Calculated properties

At the DFT (PBE) level, MoPt2 (#71) ((001) biaxial strain, ε = +1.2%) shows a volume of 15.6 Å³/atom. As measured, unstrained MoPt2 (Immm) has a volume of 15.06 Å³/atom (diffraction).
According to SCAN, FeLaO6SrTi (#216) has a largest spin moment on one atom of 4.111 μB.
At the DFT (PBE) level, C5NbTa2Ti2 (#160) shows a lattice constant a of 3.134 Å, a lattice constant c of 38.27 Å, a density of 9.347 g/cm³, a mean distance to the nearest neighbour of 2.207 Å, a shortest distance from C to its first shell of neighbours of 2.182 Å and a longest distance from C to its first shell of neighbours of 2.238 Å.
At the SevenNet-0 (machine-learned potential) level, CsLaAl2Ge2 (Pmm2) (+1.2% biaxial strain in the (001) plane) shows a volume of 27.6 Å³/atom.
At the PET-MAD-S 1.6 (machine-learned potential) level, As2BaCdSr (#156) shows a formation energy of -1.02 eV/atom.
According to DFT (PBEsol), LiInSe2 (lithium indium diselenide) (#156) has a bulk modulus of 31 GPa.
According to MACE-MPA-0 (machine-learned potential), Al2RhRu (#123) ([110] axis strained uniaxially by +1%) has a volume of 13.6 Å³/atom.
According to EAM (force field), Co5NiPd (#8) has a shear modulus (Hill average) of 55.37 GPa, a Young's modulus (Hill average) of 150.0 GPa, a Poisson's ratio (Hill average) of 0.354, a longitudinal speed of sound in a polycrystal of 5.145 km/s, a transverse speed of sound in a polycrystal of 2.444 km/s and an elastic Debye temperature of 359.9 K.
According to r2SCAN+D3(BJ), antifluorite potassium telluride ([001]–[110] shear strain: +2.25%) (remark: doubtful) has a hole mass (harmonic mean over directions) of 6.221 m_e.
According to SevenNet-l3i5 (machine-learned potential), AlO6Pr2Ti (#148) ([0001] axis strained uniaxially by -0.5%) has a volume of 11.6 Å³/atom.
At the PET-OMat-S (machine-learned potential) level, ordered NbW0.5Mo0.5 (#10) ((100) biaxial strain, ε = -3.6%) shows an energy relative to the unstrained cell of 33.05 meV/atom and a mean in-plane stress, positive in tension of -9.593 GPa.
At the rVV10 level, GeS (germanium monosulfide) (#225) shows a density of 4.163 g/cm³, a mean distance to the nearest neighbour of 2.754 Å, a lattice constant a of 5.507 Å and a shortest distance from Ge to another atom of 2.754 Å. When GeS (amorphous) is measured, the density is 3.31 g/cm³ (freshly precipitated powder).